Computed values

* Zr2Ir2NiCuAl2 (space group P-4m2), neutral antisite Ir on the Al sublattice, 32-atom supercell: r2SCAN+rVV10 density of states within about 0.4 eV of the Fermi level 0.549 states/eV per atom
* Ru3CuAl2 (space group P-3m1), (10-10) surface, 3.6 Å film: rev-vdW-DF2 (remark: doubtful: it includes the strain energy of another functional's geometry) surface energy 2.5 J/m²
* thorium monoselenide (space group Pm-3m): r2SCAN meta-GGA volume 25 Å³ per atom; vs measured: ThSe (Fm-3m): volume = 25.35 Å³/atom (diffraction)
* Ca2YAu3 (space group C2/m), La-on-Y substitution, 1 of 4 replaced: DFT (PBEsol) density of states within about 0.4 eV of the Fermi level 0.596 states/eV per atom
* BiNbO4 (space group P-1): BEEF-vdW (remark: doubtful: it includes the strain energy of another functional's geometry) formation energy -2.2 eV per atom
* BaTaSe3 (space group P63/mmc): DFT (PBEsol) formation energy -1.3 eV per atom
* CaSn2 (space group R-3m): r2SCAN meta-GGA formation energy -0.5 eV per atom
* Ti8CO4 (space group P-4m2), neutral Ti interstitial, 26-atom cell: MS-PBEl density of states within about 0.4 eV of the Fermi level 0.549 states/eV per atom
* pentavanadium octasulfide (space group C2/m), Zr-on-vanadium substitution (site 1 of 3), 1 of 10 replaced: r2SCAN+D3(BJ) net spin moment of the cell 17 μB, largest spin moment on one atom 1.983 μB
* TaRuGe(11-20) surface (space group P-6m2), 4.3-Å-thick slab: GAM (remark: doubtful) density of states within about 0.2 eV of the Fermi level 1.218 states/eV per atom
* Cs2PbSbH (space group P21/m), As substituting for Sb, 1 in 8: DFT-LDA calculated gap between filled and empty levels 0.148 eV
* CaRhSb2(100) surface (space group P4/nmm), 8.6-Å-thick slab: PET-OMat-S (machine-learned potential) surface energy 0.6 J/m²
* V6Pd3NiAg2 (space group C2/m): r2SCAN+rVV10 formation energy 0.0 eV per atom
* WReS3Se (space group Cm), two-dimensional structure, 1-layer: r2SCAN meta-GGA density of states within about 0.2 eV of the Fermi level 0.504 states/eV per atom
* tetracalcium trialuminate (space group I-43m), As-on-O substitution (3-fold site), 1 of 26 replaced: r2SCAN meta-GGA lattice constant a 8.846 Å, mean distance from the doped site to its 2 nearest neighbours 2.374 Å, change in volume per atom 1.728 %
* Ni3AuSn6(11-20) surface (space group R-3m), 8.5-Å-thick slab: r2SCAN meta-GGA calculated band gap 0.0 eV